Computed values

| Crystal | Symmetry | Case | Functional | Result | experiment |
|---|---|---|---|---|---|
| ordered Mg0.75Zn0.25S | P-43m | - | G0W0+BSE | median energy of optical transitions 6.640 eV | - |
| Hf2TiN | Cmmm | - | PBEsol | formation energy -0.93 eV atom⁻¹ | - |
| ordered Sr0.5Ca0.5O | R-3m | 2 + 2 superlattice | r2SCAN | volume 15.5 Å³/atom | - |
| CoGaMoRh | P4/nmm | 1 + 1 superlattice | mBEEF | mean density of states in a window of roughly ±0.4 eV centred on E_F 0.505 states/eV per atom; spin polarization around the Fermi energy 19.96 %; largest atomic spin magnetic moment 1.023 μ_B | - |
| ordered Ta3Al0.5Ga0.5 | Amm2 | 1 + 1 superlattice | optB86b-vdW | volume 17.2 Å³/atom | - |
| NbSSe | R3m | 1 + 1 superlattice | rVV10 | mean density of states in a window of roughly ±0.4 eV centred on E_F 0.737 states/eV per atom; Voigt–Reuss–Hill shear modulus 25.63 GPa; E_Hill 65.53 GPa; C11 151.4 GPa; C12 52.24 GPa; C13 11.68 GPa | - |
| GaScTi | P4/nmm | - | PBEsol | formation energy -0.46 eV atom⁻¹ | - |
| ordered TiFeIrAl0.5Ga0.5 | P-4m2 | 1 + 1 superlattice | rMS-RPBEl | calculated band gap 0.49 eV | - |
| Fe2InY2 | Cmmm | - | OFR2 | mean density of states in a window of roughly ±0.4 eV centred on E_F 0.900 states/eV per atom | - |
| HfInTi6 | P-6m2 | - | HSE06 | mean density of states in a window of roughly ±0.4 eV centred on E_F 0.634 states/eV per atom | - |
| CrMnTi | I4mm | - | HSE06 | θ_D^el 607.1 K | - |
| IrGe | Pnma | - | HISS | calculated band gap 0.00 eV | band gap = 0 eV (a metal, no gap) |
| CuNiO2 | P-4m2 | 2 + 2 superlattice | PBEsol | volume 10.1 Å³/atom | - |
| YbPtSb | F-43m | - | HISS | mean density of states in a window of roughly ±0.4 eV centred on E_F 0.776 states/eV per atom | - |
| TaMoV2C2 | Pm | - | PET-OMat-S (machine-learned potential) | volume 12.1 Å³/atom | - |
| alpha-ZrSi | Pnma | - | MS-PBEl | mean density of states in a window of roughly ±0.4 eV centred on E_F 0.301 states/eV per atom | - |